- MoS2 (molybdenum disulfide), 2D sheet: PBE0@PBE computed VBM–CBM gap 2.83 eV
- ZnSnS2 in P4mm: HSE06 computed VBM–CBM gap 0.00 eV
- Ba2ZrTiO6 in P4mm, started as Cm: PBE computed VBM–CBM gap 2.32 eV [measured: Ba2ZrTiO6 (alloy, Pm-3m): band gap = 3.3 eV (diffuse reflectance)]
- LiCuCl2 in R-3m: HSE06+D4 computed VBM–CBM gap 3.96 eV
- orthorhombic HfVTi2O8 in #65, +0.8% uniaxial strain along [100]: PBEsol computed VBM–CBM gap 0.00 eV
- tetragonal GeAlAsSe in #123: PBEsol computed VBM–CBM gap 0.00 eV
- tetragonal Cs3CdBr5 in #140: HSE06 computed VBM–CBM gap 4.31 eV
- trigonal ordered Ga0.25Al0.75N in #156, -1% biaxial strain in the (0001) plane: GW (G0W0@PBEsol) computed VBM–CBM gap 4.88 eV [measured: Ga0.25Al0.75N (alloy, wurtzite, P63mc): band gap = 5.25 eV (film, 300 K, deep-UV photoluminescence)]
- trigonal CaMg2Sb2 in #164: LAK computed VBM–CBM gap 1.14 eV
- rhombohedral Cu3TeS3Cl in #160, +3% biaxial strain in the (0001) plane: B3PW91 computed VBM–CBM gap 1.38 eV
- tetragonal Hf2ZrSnO8 in #121: PW91 computed VBM–CBM gap 3.84 eV
- rhombohedral Mg2AsI in #160, +1.5% uniaxial strain along [11-20]: GW (G0W0@PBEsol) computed VBM–CBM gap 1.53 eV
- orthorhombic Cd4ZnS2Se3 in #44: PBEsol computed VBM–CBM gap 0.69 eV
- wurtzite GaP in P63mc: LDA computed VBM–CBM gap 1.29 eV [measured: GaP (P63mc): band gap = 2.19 eV (nanostructure, film, 10 K, photoluminescence excitation)]
- TiZn2 in I4/mmm: PBEsol computed VBM–CBM gap 0.00 eV
- rutile-type silica: GW (G0W0@PBE) computed VBM–CBM gap 7.76 eV [measured: optical gap = 8.75 eV (single crystal, 290 K, optical absorption threshold)]
- beta-copper(II) selenide, +1.6% biaxial strain in the (001) plane, other dimensions held: PBE computed VBM–CBM gap 0.00 eV
- tetragonal ordered Cd0.2Zn0.8Se in #119, -3% uniaxial strain along [001]: PBE+D3(BJ) computed VBM–CBM gap 0.91 eV [measured: Cd0.2Zn0.8Se (alloy, zincblende, F-43m): band gap = 2.37 eV (film, 300 K, spectroscopic ellipsometry)]
- AgCuTa2O6 in R32, +0.5% uniaxial strain along [0001]: PBEsol computed VBM–CBM gap 0.75 eV
- Ta2O5 in Cmmm: r2SCAN computed VBM–CBM gap 2.69 eV [measured: Ta2O5 (Amm2): band gap = 4.0 eV (powder, diffuse reflectance)]
- orthorhombic W2C (ditungsten carbide) in #60: rev-vdW-DF2 computed VBM–CBM gap 0.00 eV [measured: band gap = 0 eV (orthorhombic, metallic, no gap)]
- hexagonal CdTe (cadmium telluride) in #181: HSE06@PBE computed VBM–CBM gap 0.84 eV [measured: CdTe (cubic, F-43m): band gap = 1.44 eV (direct)]
- NaSi2N3 in Cmc21, +2.25% shear strain between [100] and [001]: HSE06@PBE computed VBM–CBM gap 5.72 eV
- trigonal Cs2AgGaCl6 in #164, +1.6% uniaxial strain along [0001]: PBE+D3(BJ) computed VBM–CBM gap 2.41 eV
- B2AlP2Sb in P3m1, on the lattice of B2AlP2As: PBEsol computed VBM–CBM gap 0.18 eV
- Ga3PAsSb in P3m1: HSE06 computed VBM–CBM gap 0.45 eV
- SnIn2Te4, sheet, on the lattice of SnSc2Te4: LDA computed VBM–CBM gap 0.00 eV
- orthorhombic Cs6Cl5Br in #65: HSE06 computed VBM–CBM gap 6.18 eV
- monoclinic SbGa3P3As in #8: optB88-vdW computed VBM–CBM gap 0.00 eV
- tetragonal KMgSb in #129, -4.5% biaxial strain in the (001) plane: GW (G0W0@PBE) computed VBM–CBM gap 2.26 eV
- wurtzite boron nitride: PBE0@PBE computed VBM–CBM gap 7.24 eV [measured: BN (hexagonal, P63/mmc): band gap = 5.97 eV (bulk)]
- rhombohedral Zn2N in #166: optB88-vdW computed VBM–CBM gap 0.00 eV